Within SevenNet-l3i5 (machine-learned potential), Hg2Zn4Se3Te3 in P3m1 is found to have an elastic tensor component C44 of 13.61 GPa, a Poisson's ratio (Voigt–Reuss–Hill average) of 0.339, a vL (polycrystal) of 3.192 km/s, a speed of sound (shear waves, polycrystal) of 1.576 km/s and a θD^el of 171.7 K.
Sn₃Si₅ in P4̄3m was studied in HSE06, where its calculated energy gap equals 1.1 eV.
Within PBE, NbTa₂O₆ in P3̄m1 (biaxially strained by +2.4% in the (0001) plane, cell otherwise fixed) is found to have an electronic DOS in a window of about ±0.2 eV centered on the Fermi energy of 0.583 states/eV per atom, an elastic strain energy of 21.58 meV per atom and an average in-plane stress (tensile positive) of 12.99 GPa.
ZrTiSi₄ in F222 (uniaxial [100] strain of +2.4%, laterally clamped) was studied in PBEsol, where its calculated energy gap equals 0.0 eV.
SnO in Cmc21 (at 6 GPa) was studied in PW91, where its calculated smallest direct gap equals 1.294 eV. When SnO (P4/nmm) at ambient pressure is measured, the smallest direct gap is 2.27 eV.
rutile TaO₂ in P4₂/mnm was studied in rSCAN, where its calculated energy gap equals 0.0 eV. In the lab, TaO2 (P42/mnm) shows a band gap of 0.3 eV (film, spectroscopic ellipsometry).
KScHf₂O₆ in Amm2 was studied in r2SCAN (remark: doubtful), where its electron band mass equals 2.10 mₑ.
Within r2SCAN, wurtzite LaN in P63mc is found to have a density of 5.793 g/cm³, a mean nearest-neighbor separation of 2.444 angstrom, an a-axis lattice constant of 4.157 angstrom, a unit-cell parameter c of 5.859 angstrom and an average La-site bond length (4 nearest neighbors) of 2.449 angstrom. As measured, LaN (Fm-3m) has a density of 6.9 g/cm³ (X-ray density).
Zr2CN in P4/mmm (+2.4% biaxial strain in the (001) plane) was studied in PBE, where its electronic DOS in a window of about ±0.2 eV centered on the Fermi energy equals 0.263 states/eV per atom, its mean Fermi velocity ⟨vF⟩ equals 7.762 10⁵ m/s, its elastic strain energy equals 22.53 meV per atom and its average in-plane stress (tensile positive) equals 11.47 GPa.
Within PET-OMAD-S (machine-learned potential), cubic perovskite KMgF₃ in Pm3̄m ((001) in-plane biaxial strain of +2.4%) is found to have an average volume per atom of 13 Å3/atom. As measured, unstrained KMgF3 (Pm-3m) has a volume of 12.67 Å³/atom (diffraction).
Within AM05, Au₃Cd in Pm3̄m (pressurized to 6 GPa) is found to have an average volume per atom of 17 Å3/atom. In the lab, Au3Cd (P4/mmm) at ambient pressure shows a volume of 17.46 Å³/atom (diffraction).
Within PBE, monoclinic LaBO₃ (+2% uniaxial strain parallel to [001]) is found to have an electron band mass of 2.28 mₑ.
Within MACE-MPA-0 (machine-learned potential), MnFeCo₂Ni₄ in Pmm2 (remark: without LO-TO splitting) is found to have a highest phonon wavenumber at q = 0 (without LO–TO splitting) of 259 cm^-1.
Nb4MnC2S4 in P2/m (+3% uniaxial strain along [100], other dimensions held) was studied in PBEsol, where its net spin moment equals 0.2 μB per atom.
Within SCAN, Li₃Os₃PdO₈ in R3̄m (remark: doubtful: it includes the strain energy of another functional's geometry) is found to have an E_form of -1.0 eV/atom.
TiNbMo₂ in Imm2 ((001) in-plane biaxial strain of -1.5%) was studied in PBE, where its electronic DOS in a window of about ±0.2 eV centered on the Fermi energy equals 0.802 states/eV per atom, its elastic strain energy equals 6.821 meV per atom and its average in-plane stress (tensile positive) equals -4.718 GPa.
Within MACE-MPA-0 (machine-learned potential), HfTi₂IrSi₄ in Pm (biaxially strained by +3% in the (001) plane, cell otherwise fixed) is found to have an elastic strain energy of 24.11 meV per atom and an average in-plane stress (tensile positive) of 7.935 GPa.
Cu₂NiTi₃S₈ in R3̄m ((0001) in-plane biaxial strain of +1.6%) was studied in PBE, where its net spin moment equals 0.1 μB per atom.
Within HSE06@PBE, SnSi₂O₆ in C222 ((100) in-plane biaxial strain of +3%) is found to have a calculated energy gap of 4.7 eV.
PbGe₂SiO₈ in Cmmm was studied in PBEsol, where its electron band mass equals 0.19 mₑ.
Sn₃Sb₂Te₆ in C2/m was studied in PET-OMAD-S (machine-learned potential), where its bulk modulus K equals 38 GPa.
Ta2WCN2 in Pm (+1.2% biaxial strain in the (010) plane) was studied in LDA, where its electronic DOS in a window of about ±0.2 eV centered on the Fermi energy equals 0.149 states/eV per atom.
Within PBE, an ultrathin sheet of PbO (uniaxial strain of +1.5% in the sheet plane, transverse to the shortest primitive vector) is found to have a mean nearest-neighbor separation of 2.348 angstrom, a thickness between the outermost atoms of 2.384 angstrom, a minimum distance from O to its nearest neighbors of 2.348 angstrom, a maximum distance from O to its first-shell neighbors of 2.366 angstrom and an in-plane lateral strain of -1.483 %.
Within PBEsol, Lu₄Ag₂LiCuS₈ in Cm ((001) in-plane biaxial strain of -1.5%) is found to have an average volume per atom of 20 Å3/atom.